DFT results

With GGA-PBEsol, we obtain for fcc iridium an average volume per atom of 14.1 Å³/atom. Measurements on it find a volume of 14.15 Å³/atom (diffraction). With GGA-PBE, we obtain for In2GaAlSb2As2 (space group Pmm2) (2 + 2 superlattice) (remark: doubtful: it includes the strain energy of another functional's geometry) a heat of formation of -0.19 eV per atom. With GGA-PBE, we obtain for CdNiO2 (space group P3m1) a net magnetic moment μ of 0.50 μ_B/atom. Calculations on a sheet of lead(II) selenide (PbSe) with DFT-LDA (remark: doubtful) yield an electron affinity χ of 4.47 eV. Calculations on STO (SrTiO3) (space group P4mm) with GGA-PBEsol (remark: doubtful) yield a hole conductivity effective mass (directional harmonic mean) of 1.195 m0. Calculations on Zn2SeS (space group P3m1) ((2,2) superlattice) with GGA-PBEsol yield a crystallographic density D_x of 4.825 g/cc, an average nearest-neighbour interatomic distance of 2.360 Å, a unit-cell parameter a of 3.884 Å, a c-axis length of 12.73 Å, an average distance between S and its 4 nearest neighbours of 2.347 Å and an average distance between Se and its 4 nearest neighbours of 2.418 Å. Calculations on 2H-tungsten diselenide with GLLB-SC yield an electron effective mass of 0.46 m0. With PW91, we obtain for KNaLi2Cl2I2 (space group R3m) ((1,1) superlattice) an electron effective mass of 0.40 m0. Calculations on Cd3STeSe (space group Pmm2) ((1,1) superlattice) with GGA-PBEsol yield a heat of formation of -0.50 eV per atom. With r²SCAN, we obtain for a sheet of hafnium diselenide (HfSe2) (bilayer, one layer rotated by 180°, Se over deeper-lying Se) (remark: doubtful) an electron affinity χ of 4.98 eV. With GGA-PBEsol, we obtain for LiAsSe2 (space group Cm) an average volume per atom of 20.6 Å³/atom. In the lab, LiAsSe2 (Cc) shows a volume of 21.74 Å³/atom (100 K, diffraction). With PBE+D3(BJ), we obtain for a sheet of tin(IV) sulfide (SnS2) (bilayer, one layer rotated by 180°, S over deeper-lying S) an electron affinity χ of 5.25 eV. Calculations on CsNaS (space group P4/nmm) with PBE+D3(BJ) yield a theoretical bandgap energy of 2.65 eV. Calculations on Ca2Mg2As2IBr (space group Pmm2) ((1,1) superlattice) with PBE+D3 yield a heat of formation of -1.05 eV per atom. With GGA-PBE, we obtain for Na6ZnAlSn (space group C2/m) ((2,2) superlattice) a heat of formation of -0.03 eV per atom. With GGA-PBEsol, we obtain for a sheet of molybdenum ditelluride (MoTe2) (180°-twisted bilayer, Te-on-Mo stacking) an electron affinity χ of 2.95 eV. Calculations on In2Al4As4BiP (space group P3m1) (1 + 1 superlattice) with GGA-PBEsol yield a heat of formation of -0.24 eV per atom. Calculations on HfTiZr2N4 (space group Cm) ((1,1) superlattice) with PET-OMat-S (machine-learned potential) yield a θ_D^el of 586.0 K. Calculations on TaNbMo2S8 (space group Pm) ((2,2) superlattice) with DFT-LDA (remark: doubtful: it includes the strain energy of another functional's geometry) yield a heat of formation of -1.25 eV per atom. With revPBE, we obtain for a sheet of MoSeTe (remark: doubtful) a valence band maximum below the vacuum level of 5.40 eV. Calculations on ScGaO3 (space group R3c) with GGA-PBEsol yield a heat of formation of -2.76 eV per atom. Calculations on a sheet of HfSTe (bilayer, parallel stacking, S above a hollow site) with LDA (VWN) yield an electronic DOS in a window of about ±0.2 eV centered on the Fermi energy of 0.356 states/eV per atom. With TPSS, we obtain for ZrSnSi4C2Ge4 (space group Pmm2) ((1,1) superlattice) (remark: doubtful: it includes the strain energy of another functional's geometry) a heat of formation of 0.22 eV per atom. With BLYP, we obtain for TaPbS2 (space group P63/mmc) (remark: doubtful) an electronic DOS in a window of about ±0.4 eV centered on the Fermi energy of 0.340 states/eV per atom.